DFT results

The (001) surface of Mg2Pd2Ga3 in C2/m (18.6 Å film) was studied in DFT-HSE06, where its calculated E<sub>g</sub> equals 0.00 eV.
The (11-20) surface plane of Mg<sub>2</sub>Cd<sub>3</sub>SSe<sub>4</sub> in R3m (thickness t = 4.2 Å) was studied in DFT-HSE06, where its calculated E<sub>g</sub> equals 3.29 eV.
Within DFT-PBEsol, the (010) surface plane of PdNiTe in Pnma (thickness t = 7.5 Å) is found to have a calculated E<sub>g</sub> of 0.00 eV.
Within DFT-r2SCAN, a (110)-cut slab of Ru<sub>4</sub>CuAl<sub>5</sub> (roughly 9 Å in thickness, a {310} face of the cubic parent, outermost ruthenium substituted with platinum) is found to have a calculated E<sub>g</sub> of 0.00 eV.
Within r2SCAN+SOC, the (10-10) surface of SrMgAu2Ga2 in P-3m1 (3.9 Å film) is found to have a calculated E<sub>g</sub> of 0.00 eV.
Within HSE12s, germanium(II) iodide (GeI<sub>2</sub>) in P-3m1 is found to have a calculated E<sub>g</sub> of 2.56 eV.
The (100) surface plane of KHSe<sub>3</sub> in P-1 (thickness t = 18.9 Å) was studied in HISS, where its calculated E<sub>g</sub> equals 2.09 eV.
The (10-10) surface plane of PtNi<sub>3</sub> in R-3m (thickness t = 6.0 Å) was studied in DFT-HSE06, where its calculated E<sub>g</sub> equals 0.00 eV.
MnNiSe<sub>4</sub> in C2/m was studied in PBEsol+DMFT, where its calculated E<sub>g</sub> equals 0.00 eV.
Ba<sub>2</sub>Ca<sub>2</sub>SbBiS in I4mm was studied in B1WC, where its calculated E<sub>g</sub> equals 1.23 eV.
The (010) surface plane of Ga<sub>2</sub>V<sub>2</sub>O<sub>7</sub> in C2/m (thickness t = 4.3 Å) was studied in DFT-HSE06, where its calculated E<sub>g</sub> equals 1.93 eV.
Within HISS, the (110) surface of LuZn2 in Imma (9.1 Å film) is found to have a calculated E<sub>g</sub> of 0.00 eV.
Within HISS+SOC, the (11-20) surface plane of MgHg<sub>3</sub>S<sub>3</sub>Se in R3m (thickness t = 10.4 Å) is found to have a calculated E<sub>g</sub> of 1.91 eV.
The (001) surface plane of rock-salt scandium monoarsenide in Fm-3m (thickness t = 16.2 Å) was studied in DFT-HSE06, where its calculated E<sub>g</sub> equals 0.00 eV. In experiments on bulk ScAs (Fm-3m), the band gap is 0 eV (metallic, no gap).
Within DFT-HSE06, RuCo<sub>4</sub>Ni<sub>3</sub> in Pmm2 is found to have a calculated E<sub>g</sub> of 0.00 eV.
Zr<sub>4</sub>Ag<sub>3</sub>AuZn<sub>8</sub> in Imm2 was studied in DFT-PBEsol, where its calculated E<sub>g</sub> equals 0.00 eV.